Simulation summary

Y2RhIn8 (P4/mmm) by r²SCAN -> compression modulus 71 GPa
Ta2CP (P63/mmc) by r²SCAN -> compression modulus 252 GPa
ScFeC (P-62m) by GGA-PBE -> compression modulus 206 GPa
V3HO3 (Pm-3m) by GGA-PBE -> compression modulus 258 GPa
YCuAl2 (R-3m) by r²SCAN -> compression modulus 95 GPa
CuAu-type copper indium ditelluride by r²SCAN -> compression modulus 49 GPa; vs expt.: CuInTe2 (I-42d): bulk modulus 36 GPa
Ni2ZnAl (Fm-3m) by r²SCAN -> compression modulus 174 GPa
YReIr (Imma), nonmagnetic calculation by r²SCAN -> compression modulus 211 GPa
Pd3Si (Pnma) by GGA-PBE -> compression modulus 161 GPa
VRh3Ir4 (P4/mmm) by r²SCAN -> compression modulus 327 GPa
PtBiSb (P213) by r²SCAN -> compression modulus 103 GPa
LiCu2Si (Fm-3m) by r²SCAN -> compression modulus 117 GPa
RbZn4As3 (R-3m) by r²SCAN -> compression modulus 48 GPa
YGa (Cmcm) by GGA-PBE -> compression modulus 67 GPa
LiCuBe (P4/nmm) by r²SCAN -> compression modulus 50 GPa
Cs2CrF5 (P4/mmm) by r²SCAN+U -> compression modulus 27 GPa
LiCrS2 (R-3m) by r²SCAN -> compression modulus 67 GPa
Sc2CBi (P63/mmc) by r²SCAN -> compression modulus 97 GPa
sodium hexafluorophosphate (P63/m) by r²SCAN -> compression modulus 14 GPa
BaMn(CO3)F2 (P63/m) by r²SCAN+rVV10 -> compression modulus 73 GPa
α-NaFeO2-type SrHfN2 (R-3m) by r²SCAN -> compression modulus 168 GPa
KPbPS4 (Pnma) by r²SCAN+rVV10 -> compression modulus 24 GPa
cubic Na3Sb (Fm-3m) by r²SCAN -> compression modulus 24 GPa
Cs3InCl6 (F-43m) by r²SCAN -> compression modulus 14 GPa
barium dihydroxide (Pnma) by r²SCAN -> compression modulus 33 GPa
Ce3Th2O10 (R-3m) by r²SCAN -> compression modulus 193 GPa
PrMn2Si2 (I4/mmm) by GGA-PBE -> compression modulus 119 GPa
KCo2Ga4 (I4/mmm) by r²SCAN -> compression modulus 50 GPa
ZrNi2Si2 (I4/mmm) by GGA-PBE -> compression modulus 171 GPa
V3OsB4 (Pmm2) by GGA-PBE -> compression modulus 289 GPa
GdFe4Si4 (P4/nmm) by r²SCAN -> compression modulus 173 GPa
Ni6SnSb (Pmm2) by r²SCAN -> compression modulus 188 GPa